Computed values

Task: estimate the RPBE result for PbSi2CGe2 (space group P3m1).
Answer: electronic density of states near the Fermi level (within about 0.2 eV) 0.271 states/eV per atom

Q: What does DFT-PBEsol give for AgCuS (space group P4/nmm) (remark: doubtful)?
A: The electronic density of states near the Fermi level (within about 0.2 eV) is 0.081 states/eV per atom.

Task: estimate the DFT-PBEsol result for SrAg4AsBi (space group R3m).
Answer: electronic density of states near the Fermi level (within about 0.2 eV) 0.181 states/eV per atom

In experiments on unstrained TiCo2Al (Fm-3m), the ordered moment is 0.35 μB (for Co).
Task: estimate the RPBE result for TiCo2Al (space group P4/mmm) (-3% strain applied along the [001] axis).
Answer: electronic density of states near the Fermi level (within about 0.2 eV) 0.408 states/eV per atom, average Fermi velocity 3.364 10⁵ m/s, spin polarization around the Fermi energy 58.31 % and largest atomic spin magnetic moment 0.583 μB

Task: estimate the DFT-PBE result for Co3PdSi4 (space group R3) (P = 4 GPa).
Answer: electronic density of states near the Fermi level (within about 0.2 eV) 0.438 states/eV per atom

Q: What does rev-vdW-DF2 give for hexagonal Pd2Si (P = 2.5 GPa)?
A: The electronic density of states near the Fermi level (within about 0.2 eV) is 0.229 states/eV per atom.

Q: What does DFT-PBEsol give for a sheet of MoTaSe4?
A: The electronic density of states near the Fermi level (within about 0.2 eV) is 0.474 states/eV per atom.

Q: What does DFT-PBE give for PdPtS2 (space group P-3m1)?
A: The electronic density of states near the Fermi level (within about 0.2 eV) is 0.397 states/eV per atom.

Measurements on Cu (Fm-3m) find a plasma energy of 9.3 eV (optical constants).
Task: estimate the DFT-PBEsol result for Cu (space group Fm-3m).
Answer: electronic density of states near the Fermi level (within about 0.2 eV) 0.296 states/eV per atom, average Fermi velocity 10.98 10⁵ m/s, direction-averaged ωp 9.120 eV and orientationally averaged ρλ figure of merit 6.536 10⁻¹⁶ Ω m²

Q: What does DFT-PBE give for Ge2Au2Te5 (space group P-3m1) (remark: doubtful)?
A: The electronic density of states near the Fermi level (within about 0.2 eV) is 0.394 states/eV per atom.

Q: What does DFT (LDA) give for MnS2 (space group Pnnm) (remark: not the ground state; doubtful)?
A: The electronic density of states near the Fermi level (within about 0.2 eV) is 0.379 states/eV per atom and the spin polarization around the Fermi energy is -25.35 %.

Task: estimate the DFT-PBE result for CsCl-type CoSi (space group Pm-3m).
Answer: electronic density of states near the Fermi level (within about 0.2 eV) 0.855 states/eV per atom, spin polarization around the Fermi energy -56.06 %, largest atomic spin magnetic moment 0.582 μB and energy per atom referenced to the P213 structure 209.8 meV/atom

Q: What does DFT-PBEsol give for CsCl-type RuGa?
A: The electronic density of states near the Fermi level (within about 0.2 eV) is 0.918 states/eV per atom and the average Fermi velocity is 4.732 10⁵ m/s.

Q: What does PBE+D3(BJ) give for MoVS4 (space group P-6m2) (ε_biax = +1% in the (0001) plane)?
A: The electronic density of states near the Fermi level (within about 0.2 eV) is 0.302 states/eV per atom, the spin polarization around the Fermi energy is -44.55 %, the largest atomic spin magnetic moment is 0.730 μB, the strain energy per atom is 2.495 meV/atom and the half-trace of the in-plane stress tensor (compression negative) is 2.491 GPa.

Task: estimate the DFT-PBEsol result for RuAs (space group Pnma).
Answer: electronic density of states near the Fermi level (within about 0.2 eV) 0.647 states/eV per atom

Q: What does DFT-PBEsol give for CsLaTi2S6 (space group P-6m2) (P = 3 GPa)?
A: The electronic density of states near the Fermi level (within about 0.2 eV) is 0.287 states/eV per atom.